Q: What does r²SCAN give for quadruple perovskite CaMn$_3$V$_4$O$_{12}$?
A: The heat of formation is -2.57 eV per atom.

Task: estimate the r²SCAN result for Fe$_7$Ga (space group No. 139).
Answer: heat of formation -0.06 eV per atom

Task: estimate the r2SCAN+rVV10 result for LiCl·H$_2$O (space group No. 63).
Answer: heat of formation -1.51 eV per atom
Experiment gives LiCl·H2O (Cmcm) a formation enthalpy of -712.5 kJ/mol for LiH2ClO, or -1.477 eV/atom (powder, 298.15 K, National Bureau of Standards evaluation of thermochemical measurements).

Q: What does r²SCAN give for double perovskite Sr$_2$CaUO$_6$?
A: The heat of formation is -3.39 eV per atom.